Simulation summary

Mn2Fe2N (Cmmm); DFT-PBEsol; largest atomic spin magnetic moment: 1.875 μ_B
orthorhombic Co1 Eu1 O2 (Pbam, No. 55); PBE+U; largest atomic spin magnetic moment: 6.690 μ_B
monoclinic Nb1 S4 Te4 W3 (Pm, No. 6); r²SCAN+D3(BJ); crystal density: 7.884 g/cm^3; mean nearest-neighbour distance: 2.555 angstrom; lattice parameter a: 5.983 angstrom; unit-cell parameter b: 3.353 angstrom; c: 13.47 angstrom; conventional unit cell angle β: 90.17 °
BaTiO3 (Amm2), +4.5% uniaxial strain along [100], other dimensions held; DFT (LDA); directionally averaged hole effective mass (harmonic mean): 1.384 mₑ
tetragonal Hf1 Nb2 O6 (I4/mmm, No. 139); DFT (LDA); volume: 10.1 Å^3/atom
TiSiGe (C2/m), +2.4% biaxial strain in the (001) plane, other dimensions held; DFT-PBEsol; mean nearest-neighbour distance: 2.542 angstrom; shortest Ti–X distance (X in the first shell): 2.615 angstrom; longest Ti–X distance (X = first-shell neighbor): 2.989 angstrom
trigonal Ge1 Se3 Sn2 (P-3m1, No. 164); DFT-PBE; volume: 25.9 Å^3/atom
tetragonal Co1 Ni1 Sn4 (P4/nmm, No. 129); MACE-MPA-0 (machine-learned potential); elastic constant C44: 24.85 GPa
monoclinic Hf2 S6 Ti1 (C2/m, No. 12); rev-vdW-DF2; formation energy per atom: -1.63 eV per atom
tetragonal ordered In0.5Al0.5Sb (P-4m2, No. 115); GW (G0W0 from PBE); calculated Eg (direct): 0.867 eV
hexagonal Co1 Ga1 Nd3 S7 (P63, No. 173); DFT-PBE; volume: 21.8 Å^3/atom
trigonal Te (P3121), +1% biaxial strain in the (0001) plane, other dimensions held; DFT-r2SCAN; directionally averaged hole effective mass (harmonic mean): 0.306 mₑ [measured: unstrained Te (P3121): hole mass 0.19 m_e (density-of-states)]
TiO2 (P3121), +1% uniaxial strain along [0001]; GFN1-xTB (tight binding); directionally averaged hole effective mass (harmonic mean): 2.632 mₑ; elastic strain energy: 0.239 meV per atom; uniaxial stress (tension positive): 0.446 GPa [measured: unstrained TiO2 (anatase, I41/amd): hole mass 0.8 m_e (298 K)]
zinc-blende InP (F-43m, No. 216); DFT-PBE; volume: 26.3 Å^3/atom [measured: volume 25.27 Å³/atom (diffraction)]
Ta3Pt3Ge2Si (P-6); MACE-MPA-0 (machine-learned potential); minimum optical phonon frequency ω_min at the Γ point (imaginary modes negative): 44.67 cm^-1
monoclinic Ga2 Mg1 S2 Se2 (C2, No. 5); DFT-PBEsol; calculated VBM–CBM gap: 2.22 eV
tetragonal Ba1 O2 P1 Ta1 (P4/mmm, No. 123); DFT-r2SCAN; bulk elastic modulus: 144 GPa
V4Zn5 (I4/mmm); PET-MAD-S 1.6 (machine-learned potential); formation energy per atom: -0.08 eV per atom
orthorhombic ordered Sr0.5Ca0.5RuO3 (Imm2, No. 44), uniaxial strain ε = +0.75% along [100]; DFT-PBEsol; average DOS within approximately ±0.2 eV of the Fermi level: 0.540 states/eV per atom; spin polarization near the Fermi level: -22.53 %; largest atomic spin magnetic moment: 0.955 μ_B; elastic strain energy: 0.361 meV per atom; uniaxial stress (tension positive): 1.403 GPa
trigonal ordered Sn0.375Ge0.375Si0.25 (P3m1, No. 156), -0.5% (11-20) biaxial strain; DFT-r2SCAN; average DOS within approximately ±0.2 eV of the Fermi level: 0.037 states/eV per atom
Heusler Li2NaSb; DFT (LDA); minimum optical phonon frequency ω_min at the Γ point (imaginary modes negative): 145.7 cm^-1
tetragonal K1 O6 Sn2 Y1 (P4/mmm, No. 123); DFT-PBEsol; calculated VBM–CBM gap: 1.56 eV
trigonal Al1 As3 B1 Ga1 (P3m1, No. 156); DFT (LDA); CBM effective mass: 0.12 mₑ
AuAg (R-3m); EAM (force field); Hill shear modulus: 34.10 GPa; modulus of elasticity (Hill average): 94.50 GPa; Hill-averaged Poisson ratio: 0.386; longitudinal sound speed in the polycrystalline material: 3.482 km/s; vt (polycrystal): 1.503 km/s; Debye characteristic temperature from elastic data: 197.5 K
alpha-B (R-3m, No. 166), -1.6% (10-10) biaxial strain; DFT-r2SCAN; directionally averaged hole effective mass (harmonic mean): 0.257 mₑ [measured: unstrained B (β-rhombohedral, R-3m): hole mass 1.8 m_e]
In2GaAlO6 (P-6m2); vdW-DF-C09; volume: 11.5 Å^3/atom
B1 LiCl, at 3 gigapascals; DFT (LDA); directionally averaged hole effective mass (harmonic mean): 1.123 mₑ
trigonal ordered WS0.5Se1.5 (P3m1, No. 156); PBE+D3(BJ); crystal density: 9.197 g/cm^3; mean nearest-neighbour distance: 2.493 angstrom; lattice parameter a: 3.245 angstrom; c: 12.61 angstrom; mean bond length between the W site and its 6 nearest neighbours: 2.503 angstrom
rutile SnO2 (P42/mnm), +2% biaxial strain in the (001) plane, other dimensions held; PBE0@PBE; calculated Eg (direct): 3.146 eV [measured: SnO2 (P42/mnm): band gap 3.7 eV (n-type)]
monoclinic ordered Hf0.25Zr0.25Ti0.5Si (Pm, No. 6), -0.5% (001) biaxial strain; DFT-PBE; volume: 16.2 Å^3/atom
tetragonal In1 P1 S4 (I-4, No. 82); GW (G0W0 from PBE); calculated Eg (direct): 3.708 eV [measured: band gap 3.44 eV]
trigonal C1 Hf1 Mo1 N1 (P3m1, No. 156); DFT-PBE; average DOS within approximately ±0.2 eV of the Fermi level: 0.358 states/eV per atom; mean Fermi speed: 3.927 10⁵ m/s